With LDA, we obtain for AlB2-type TaB2 (space group P6/mmm) a volume of 8.9 Å3/atom. Experiment gives it a volume of 8.98 Å³/atom (diffraction).
With MACE-MPA-0 (machine-learned potential), we obtain for Y₃Si₆N₁₁ (space group P4bm, no. 100) (+1% equibiaxial strain in (001)) a volume of 12.3 Å3/atom.
With PBEsol, we obtain for Ag₂In₂Sn (space group Cm, no. 8) a volume of 21.4 Å3/atom.
Calculations on Li₂MnGe₂ (space group Imma, no. 74) with PBE yield a volume of 16.2 Å3/atom.
Calculations on Mo2STe3 (space group Imm2) (+0.5% biaxial strain in the (010) plane) with rev-vdW-DF2 yield a volume of 23.9 Å3/atom.
Calculations on NaLaTi2O6 (space group P4/mmm) with PBE yield a volume of 11.9 Å3/atom.
Calculations on Cd₂SSe (space group P4/mmm, no. 123) with r2SCAN yield a volume of 21.8 Å3/atom.
Calculations on cubic CaTiO3 (space group Pm-3m) (-1% biaxial strain in the (001) plane) with rigid-ion Morse (force field) yield a volume of 11.3 Å3/atom. In the lab, unstrained CaTiO3 (Pnma) shows a volume of 11.18 Å³/atom (diffraction).
Calculations on WHf₂ReS₅Se₃ (space group Pm, no. 6) with PBE+D3(BJ) yield a volume of 20.0 Å3/atom.
With PET-MAD-S 1.6 (machine-learned potential), we obtain for Li₆CdCl₈ (space group Fm-3m, no. 225) a volume of 18.5 Å3/atom.
Calculations on YScTi₂O₇ (space group C2, no. 5) (uniaxial strain ε = -1% along [100]) with PBEsol yield a volume of 13.7 Å3/atom.
Calculations on wurtzite boron phosphide (-2% equibiaxial strain in (0001)) with GFN1-xTB (tight binding) yield a volume of 11.6 Å3/atom. As measured, unstrained BP (F-43m) has a volume of 11.77 Å³/atom (diffraction).
With PBE, we obtain for ZrSiC₂ (space group Cm, no. 8) (3 GPa) a volume of 12.1 Å3/atom.
Calculations on AlIn₂N₃ (space group P-3m1, no. 164) with PBE yield a volume of 11.5 Å3/atom.
With PBE, we obtain for monoclinic rubidium molybdate (uniaxial strain ε = +1.5% along [100]) a volume of 21.8 Å3/atom. As measured, unstrained Rb2MoO4 (C2/m) has a volume of 20.24 Å³/atom (diffraction).
Calculations on La₅Si₃ (space group P6₃/mcm, no. 193) with PBEsol yield a volume of 28.5 Å3/atom. As measured, La5Si3 (I4/mcm) has a volume of 28.05 Å³/atom (diffraction).